{"compound": "Sc2CuAgSn2S6", "space_group": "Cm", "system": "+1% uniaxial strain along [100]", "method": "r²SCAN", "lowest zone-center optical phonon frequency (negative if imaginary) [cm⁻¹]": 26.13, "mean electronic dielectric constant ε_∞": 9.550, "directionally averaged long-wavelength refractive index": 3.090}
{"compound": "HfZr3Hg2", "space_group": "P4mm", "method": "r²SCAN", "D(E) averaged from about 0.2 eV below to about 0.2 eV above E_F [states/eV per atom]": 0.843}
{"compound": "TaNb2N", "space_group": "Cmmm", "system": "on the lattice of TaCr2N", "method": "SevenNet-l3i5 (machine-learned potential)", "remark": "doubtful: it relaxed to a cell whose proportions differ from the given one's by over 8%; without LO-TO splitting", "maximum zone-center phonon frequency (no LO-TO splitting) [cm⁻¹]": 927}
{"compound": "YInO2S", "space_group": "P4mm", "method": "LDA", "conduction-band effective mass [m_e]": 0.25}
{"compound": "Cu2Al", "space_group": "I4/mmm", "system": "on the lattice of Au2Al", "method": "r²SCAN", "calculated VBM–CBM gap [eV]": 0.00}
{"compound": "Al5As3P2", "space_group": "R3m", "method": "r²SCAN", "lowest zone-center optical phonon frequency (negative if imaginary) [cm⁻¹]": 58.25}
{"compound": "TaPt", "space_group": "P4/mmm", "method": "BEEF-vdW", "elastic Debye temperature θ_D [K]": 317.4}
{"compound": "I8Br3Cl", "space_group": "P1", "method": "r2SCAN+D3(BJ)", "volume [A^3/atom]": 41.5}
{"compound": "Cs2PtF2Br2", "space_group": "Pmm2", "method": "HSE", "remark": "doubtful", "orientationally averaged effective hole mass (harmonic average) [m_e]": 5.082}
{"compound": "alpha-V2O5", "space_group": "Pmmn", "system": "+1.5% uniaxial strain along [010]", "method": "HSE", "remark": "doubtful: it relaxed to a cell whose proportions differ from the given one's by over 8%", "volume [A^3/atom]": 13.7, "experimental value": "unstrained V2O5 (Pmmn): volume = 12.80 Å³/atom (292 K, diffraction)"}
{"compound": "ZnCdO4", "space_group": "P2_1/c", "method": "PBEsol+D3(BJ)", "aggregate compressional wave velocity V_P [km s⁻¹]": 6.030, "transverse acoustic velocity v_T in polycrystalline form [km s⁻¹]": 2.884, "elastic Debye temperature θ_D [K]": 438.1}
{"compound": "Ti3Au2Ga", "space_group": "P4/mmm", "method": "optB88-vdW", "D(E) averaged from about 0.2 eV below to about 0.2 eV above E_F [states/eV per atom]": 1.095}